Calculated properties

crystal	space group	case	theory	cell volume per atom [Å3/atom]	experiment
AuAlO2	R-3m	-	PBEsol	11.1	-
SnSO5	Pnma	-	r2SCAN	15.1	-
LiInCo2O4	C2/m	-	RPBE	10.6	-
ordered Ti2In0.5Al0.5C	P-6m2	(0001) biaxial strain, ε = -3%	PBEsol	13.5	-
TaMoS2Se2	P3m1	-	rev-vdW-DF2	20.1	-
YFeGa3	P4/mmm	-	PBE	17.2	-
Hf4PtSi3	Pm	(001) biaxial strain, ε = +4.5%	PET-OMat-S (machine-learned potential)	18.7	-
rock-salt hafnium nitride	-	-	PBE	11.8	volume = 11.53 Å³/atom (diffraction)
cementite-type triiron boride	-	-	PBEsol	9.3	-
Ba2CrMnO6	P-3m1	(0001) biaxial strain, ε = +2%	PET-OMat-S (machine-learned potential)	15.0	-
HfWN2	P-3m1	-	PBEsol	10.7	-
ordered MoSSe0.25Te0.75	P3m1	(0001) biaxial strain, ε = -0.5%	rev-vdW-DF2	20.6	-
CdZn11	Pmm2	-	PBE	15.7	-
CsRbSnClI5	Imm2	-	PBEsol	41.1	-
tetragonal BiOI	P4/nmm	-	PBE+D3(BJ)	24.3	volume = 24.16 Å³/atom (diffraction)
ordered Si0.5Ge0.5	Ama2	+1.6% [100] uniaxial strain	PET-MAD-S 1.6 (machine-learned potential)	21.6	-
Ge3C2	Imm2	-	GFN1-xTB (tight binding)	15.0	-
ordered HgS0.5Te0.5	P3m1	-	r2SCAN	30.8	-
TaVO5	I4mm	-	PBEsol	17.0	TaVO5 (Pnma): volume = 16.19 Å³/atom (diffraction)
Cd4S3Se	P3m1	at 2 GPa	Stillinger-Weber (force field)	24.7	-
ordered AlAs0.75Sb0.25	R3m	(0001) biaxial strain, ε = +1%	PBE	25.5	-
ordered Cd0.5Zn0.5S0.5Se0.5	P3m1	(0001) biaxial strain, ε = +1.2%	PBE+D3(BJ)	24.1	-
ordered InAs0.5P0.5	P3m1	-	PBEsol	26.8	-
ordered Na0.5Li0.5S	P6_3/mmc	(0001) biaxial strain, ε = +3%	WC	20.3	-